Computed values

| Crystal | Space group | System | lab value | Theory | Remark | Result |
|---|---|---|---|---|---|---|
| HfPdZn₄ | P4/mmm | (110) facet, d_slab = 10.6 Å | - | DFT-PBEsol | - | workfunction 4.38 eV |
| HgZn₄S₃Te₂ | Cm | (010) facet, d_slab = 8.1 Å | - | HISS | - | calculated E_gap 2.98 eV |
| RhAl₂ | P-62m | (10-10) facet, d_slab = 6.1 Å | - | MVS | - | workfunction 4.63 eV |
| TaRuCo2 | I4/mmm | - | - | LDA (VWN) | - | density of states within about 0.2 eV of the Fermi energy 0.831 states/eV per atom; mean Fermi speed 3.024 10⁵ m/s |
| Zr2InS4 | P2/m | - | - | DFT (r2SCAN) | - | lattice parameter a 6.309 Å; cell length b 3.633 Å; cell length c 7.869 Å |
| La₂YNi | Pnma | (100) facet, d_slab = 10.4 Å | - | DFT-PBEsol | - | calculated E_gap 0.00 eV |
| Ti₂NiAl₃ | P6₃/mmc | (10-10) facet, d_slab = 13.2 Å | - | DFT (LDA) | - | magnetic moment per atom 0.00 μ_B/atom |
| Sb₄As₂Se₃ | C2/m | - | - | SevenNet-l3i5 (machine-learned potential) | doubtful: it relaxed to a cell whose proportions differ from the given one's by over 8% | E_form -0.12 eV/atom |
| Hf2ZrNbN4 | Pmm2 | neutral Nb-on-Zr antisite, 32-atom cell, from the pure elements | - | PET-OMAD-S (machine-learned potential) | - | ΔEf 1.57 eV |
| BaLa2S4 | I-42d | K substituting for Ba, 1 in 4 | - | WC | - | calculated maximum gap around the Fermi energy 2.025 eV; calculated highest occupied to lowest unoccupied eigenvalue gap 0.000 eV |
| Rb₄PtAs₂ | R-3m | (11-20) facet, d_slab = 5.8 Å | - | DFT (r2SCAN) | - | workfunction 1.40 eV |
| ScGa₃Al₃N₇ | Cm | cadmium substituting for aluminum (site 2 of 3), 1 in every 9 substituted | - | DFT-PBEsol | - | total spin magnetic moment of the cell 1 Bohr magnetons; largest on-site spin moment 0.152 Bohr magnetons |
| Rh₄Ni | I4/mmm | (001) facet, d_slab = 18.2 Å | - | HSE12s | - | workfunction 5.24 eV |
| BaCaAuO2Cl | P2/m | - | - | r2SCAN+D3(BJ) | - | E_form -2.32 eV/atom |
| IrCu3 | P4/nmm | (100) surface, 5.4 Å film | - | DFT (r2SCAN) | - | surface energy per unit area 2.10 J m-2 |
| In₅AlAs₄Sb₂ | P3m1 | neutral interstitial fluorine, vs. pure elements, 36 atoms/cell | - | SG4 | doubtful: it includes the strain energy of another functional's geometry | ΔEf -2.41 eV |
| ordered Mg₁.₇₅Cd₀.₂₅Rh | C2 | intermediate pair | - | DFT (LDA) | - | density of states within about 0.4 eV of the Fermi energy 0.404 states/eV per atom |
| Hg2ZnO3 | Cmc21 | (100) surface, 5.3 Å film | - | HISS | - | calculated direct band gap 3.880 eV |
| WAu | Pm-3m | (110) surface, 18.1 Å film | - | DFT (r2SCAN) | - | calculated E_gap 0.00 eV |
| VMoNbS6 | - | neutral S vacancy (next to 1 Mo and 2 Nb) in a sheet, 27-atom cell | - | HISS | - | calculated maximum gap around the Fermi energy 0.694 eV; calculated highest occupied to lowest unoccupied eigenvalue gap 0.438 eV |
| ordered Sc₀.₂Al₀.₈N | I-4m2 | neutral scandium vacancy defect, vs. pure elements, 50 atoms/cell | - | optPBE-vdW | doubtful: it includes the strain energy of another functional's geometry | ΔEf 8.30 eV |
| CsHgBrI₂ | P2₁/m | (110) facet, d_slab = 10.2 Å | - | DFT-PBEsol | - | surface energy per unit area 0.05 J m-2 |
| ZnAl3 | P4/mmm | (110) surface, 4.0 Å film | - | HISS | doubtful: it includes the strain energy of another functional's geometry | surface energy per unit area 1.09 J m-2 |
| IrSnS₄ | P2/m | - | - | r2SCAN+D3(BJ) | - | V/N 19.2 Å^3/atom |
| Hf2RhAl3 | R-3m | - | - | DFT-PBEsol | - | density of states within about 0.4 eV of the Fermi energy 0.767 states/eV per atom; isotropic shear modulus μ (Hill approximation) 90.75 GPa; VRH Young's modulus 226.6 GPa; elastic stiffness coefficient c11 262.0 GPa; elastic stiffness coefficient c12 82.48 GPa; elastic stiffness coefficient c13 95.13 GPa |
| Zr₂AgZn₆ | P6/mmm | - | - | DFT (r2SCAN) | - | density of states within about 0.4 eV of the Fermi energy 0.505 states/eV per atom |
| V₃Fe | Pm-3n | zinc substituting for iron, 1 in every 8 substituted | - | DFT (r2SCAN) | - | substitutional energy 0.03 eV |
| In7P2As2Sb3 | I-4m2 | - | - | HISS+SOC | - | calculated maximum gap around the Fermi energy 0.464 eV; calculated highest occupied to lowest unoccupied eigenvalue gap 0.464 eV |
| paramontroseite vanadium(IV) oxide | Pnma | (100) facet, d_slab = 18.5 Å | - | WC | - | magnetic moment per atom 0.33 μ_B/atom |
| ordered Sn₀.₄Ge₀.₆ | Cm | - | - | hybrid DFT (HSE06) | - | density of states within about 0.4 eV of the Fermi energy 0.033 states/eV per atom |
| YTaN₂O | Pnma | - | YTaN2O (alloy, Pnma): band gap 2.1 eV (diffuse reflectance) | DFT (r2SCAN) | - | calculated direct band gap 1.461 eV |
| 1T-hafnium(IV) sulfide | P-3m1 | isolated sheet, 1 ML | - | rev-vdW-DF2 | - | VBM depth below vacuum 6.51 eV |